Simulation summary

[GGA-PBEsol] CdHgTl2Cl2 in P-4m2: computed bandgap = 0.00 eV
[HSE06] Al2In2N3P in #8, +0.5% [001] uniaxial strain: computed bandgap = 0.55 eV
[HSE06] HfAg4Te3S in #8: computed bandgap = 2.01 eV
[HISS] Pt2Si in I4/mmm, +3.6% shear strain between [110] and [001]: computed bandgap = 0.00 eV
[HSE06] Al3Ga2InAs4Sb2 in #8, -3% [100] uniaxial strain: computed bandgap = 0.77 eV
[N12-SX] Be4S3O in #215, in the Be4Se3O lattice: computed bandgap = 3.81 eV
[GGA-PBEsol] KCsH2I4 in #97: computed bandgap = 3.74 eV
[HSE06] Nb2TaP5 in #36: computed bandgap = 0.00 eV
[GGA-PBEsol] ZnPd2Ti in #123: computed bandgap = 0.00 eV
[HSE06+D3(BJ)] AlIn3S6 in #8, under +3.6% shear between [100] and [010] (remark: doubtful: the cells may differ in a second way, such as a distortion that only some of them made, so their differences needn't come from the stated change): computed bandgap = 1.57 eV
[HSE06] Zn2MgO3 in #139, +2.25% equibiaxial strain in (001), other strain components zero: computed bandgap = 3.10 eV; vs lab value: Zn2MgO3 (alloy, P63mc): band gap 3.99 eV (film, optical transmission)
[r²SCAN] anatase TiO2 in #141: computed bandgap = 2.53 eV; vs lab value: band gap 3.2 eV (anatase)
[HSE06] Ba2ScBiO6 in R-3, -1% biaxial strain in the (0001) plane (remark: doubtful): computed bandgap = 3.76 eV
[GGA-PBEsol] SnMo4GeC2 in #187, in the Mo4AlGeC2 lattice: computed bandgap = 0.00 eV
[MS-PBEl] NiIrZrSi2 in #119: computed bandgap = 0.00 eV
[revPBE0] PbSn3S4 in Cmmm: computed bandgap = 0.40 eV